Formula, Symmetry, System, Functional, Remark, net magnetization [μ_B/atom], experiment
Ni2CoFeMn, Pm, periodic 1/1 multilayer, RPBE, -, 1.75, -
Au2ThEr, Pmma, periodic 1/1 multilayer, PBEsol, -, 0.63, -
MnCoRu2O6, R3, 1 + 1 superlattice, WC, not the ground state, 0.53, -
Ni2MnFe, P-6m2, 1 + 1 superlattice, PW91, -, 0.72, -
MnNiAs, Pmm2, -, MS2, -, 0.75, -
NiCdO2, P3m1, -, HSE06, -, 0.51, -
MnCuKS2, I-4m2, -, optB86b-vdW+U, -, 1.00, -
Ni2CuCoFe4, P4/mmm, periodic 1/1 multilayer, PBEsol, -, 1.65, -
Fe2CoNi2, Cm, -, PBE, -, 1.63, -
CrVTiN3, P-3m1, -, r2SCAN, -, 0.59, -
TaVO4, I-4m2, -, r2SCAN, -, 0.33, -
LaGdO3, P3m1, -, PBE0, -, 1.40, -
CoO2, -, "ultrathin sheet, 180°-twisted bilayer, O-on-O stacking", LDA, -, 0.28, -
Bi2MnTe4, -, "ultrathin sheet, two monolayers in the same orientation, tellurium above tellurium", PBE+D3(BJ), -, 0.71, -
CoCuMn2Ge2, P-6m2, -, SCAN, -, 1.29, -
VSSe, -, "ultrathin sheet, 2L, parallel, top-layer Se over bottom-layer S", LDA, -, 0.04, -
FeI2, -, "ultrathin sheet, 2L, parallel, top-layer I over bottom-layer Fe", PBE, -, 1.33, -
VMoTe2Se2, P3m1, -, rev-vdW-DF2, -, 0.13, -
Fe2PtB3, Cmcm, -, LDA, not the ground state, 0.18, -
NiPtCoFe, R3m, -, PBE, -, 1.34, "NiPtCoFe (alloy, Fm-3m): saturation moment per atom 1.452 μB (50 K, isothermal magnetization)"
RuAlBi2O6, R3, periodic 2/2 multilayer, r2SCAN, -, 0.10, -
Co6FeMn, Pmm2, periodic 1/1 multilayer, optB86b-vdW, doubtful, 1.01, -
FeCrCN, P3m1, periodic 1/1 multilayer, PBE, -, 0.57, -
NbCr2RuN2, P4mm, -, PBE, -, 0.09, -